First-principles data

r²SCAN+U fit to orders, Monte Carlo run on actinium nickel manganese oxide (Ac2NiMnO6) [I4/m] finished: Curie temperature from exchange parameters fitted to energies of magnetic configurations = 321 K
r²SCAN+U run on zinc molybdenum oxide (Zn2Mo3O8) [P3m1] finished: calculated minimum direct band gap = 2.40 eV [measured: Zn2Mo3O8 (P63mc): smallest direct gap = 1.9 eV (single crystal, photoelectrochemical photocurrent spectrum)]
r2SCAN run on LiCr2SbO6 [Pmn21] finished: calculated minimum direct band gap = 2.48 eV
r²SCANh run on lithium zinc oxide (Li4ZnO3) [Cm] finished: formation energy from the elements = -1.88 eV/atom
HSEsol run on Cs3BiO3 [P213] finished: calculated minimum direct band gap = 4.28 eV, bandgap calculated with spin–orbit coupling (SOC) = 4.18 eV, density ρ = 5.70 g/cc, formation energy ΔEcp relative to the most competing phases = -103 meV per atom
r²SCAN+rVV10 run on TlScTe2 [R-3m] finished: volume per atom = 31.1 Å3/atom
r²SCAN+U run on nickel indium fluoride (NiInF6) [C2], element: Li finished: calculated bandgap of the Li-filled structure = 4.60 eV
r2SCAN run on CsBrCl [I4/mmm] finished: volume per atom = 41.9 Å3/atom
r²SCAN+U fit to orders, Monte Carlo run on bismuth manganese oxide (BiMnO3) [C2/c], transition: Curie finished: Curie temperature from exchange parameters fitted to energies of magnetic configurations = 393 K [measured: Curie temperature = 100 K (roughly, by magnetometry, on a single crystal)]
r2SCAN run on molybdenum osmium silicide (MoOsSi) [Pnma] finished: density ρ = 12.21 g/cc, formation energy ΔEcp relative to the most competing phases = 32 meV per atom, atomization energy per atom = 6.42 eV/atom, DOS at the Fermi level = 0.54 per eV per atom
r2SCAN run on Mo-Be compound MoBe22 [Fd-3m] finished: formation energy from the elements = -0.05 eV/atom
PBE run on sodium lithium vanadium oxide (Na2LiVO4) [Pc] finished: volume per atom = 13.6 Å3/atom
r²SCAN+rVV10 run on cesium manganese arsenide (CsMn4As3) [P63/mmc] finished: formation energy from the elements = -0.51 eV/atom
PBE against the same structure run on PbWO4 [I41/amd], compare: structure finished: PBE energy relative to the lower-energy structure reported in the trial = 20 meV per atom
r2SCAN run on Sc5Rh3S12 [P-1] finished: formation energy from the elements = -1.58 eV/atom
PBE run on Tb-Au-Zn compound TbAuZn [Pnma] finished: shear modulus = 20.1 GPa, Young modulus = 56 GPa
HSE06 run on LuAuTe2 [P-421m] finished: calculated band gap = 0.86 eV
r2SCAN run on Co4GeSi3 [R3] finished: net magnetic moment μ = 0.00 μB/atom
r2SCAN run on mercury manganese selenide (Hg3MnSe4) [Pmn21] finished: volume per atom = 28.4 Å3/atom
r2SCAN run on Cd3SiO5 [P4/nmm] finished: formation energy from the elements = -1.89 eV/atom
HSE06 run on KMnHS [Cc] finished: calculated band gap = 3.73 eV
r2SCAN run on titanium chloride (TiCl3) [P-1], bands: r2scan finished: energy width W of the d bands nearest the Fermi level = 0.78 eV, magnitude of the largest tight-binding hopping matrix element of the frontier d bands = 0.212 eV, energy spread of the frontier d-orbital levels = 0.11 eV
r²SCAN+rVV10 run on Cs2SiBr6 [Fm-3m] finished: net magnetic moment μ = 0.00 μB/atom
r²SCAN+D4 run on Ge2ClF7 [Cm] finished: calculated band gap = 5.25 eV
r²SCANh run on ZnBeGe2N4 [P-42m] finished: net magnetic moment μ = 0.00 μB/atom
HSE06 run on SnRu2Se2I4 [C2/m] finished: calculated band gap = 0.69 eV
HSE06 run on rubidium barium molybdenum oxide (Rb2BaMo2O8) [R-3m] finished: calculated minimum direct band gap = 6.16 eV
HSE06 run on Cs3Pb2F9 [R3m] finished: calculated band gap = 2.93 eV
PBE run on Eu-Ga compound Eu3Ga5 [Cmcm] finished: max. atomic moment = 6.77 μB, spontaneous magnetization = 1.28 T, absolute DOS spin polarization at EF = 59 %, E(lowest non-FM order) − E(FM) = 0.0 meV per magnetic atom
PBE run on Er-Cu-Sn compound Er3Cu4Sn4 [Immm] finished: shear modulus = 37.9 GPa, Young modulus = 99 GPa
r2SCAN run on YbMg2 [P63/mmc] finished: bulk modulus B = 34 GPa
r2SCAN run on Mn-Fe-Ir compound Mn6FeIr3 [Cmmm] finished: volume per atom = 13.5 Å3/atom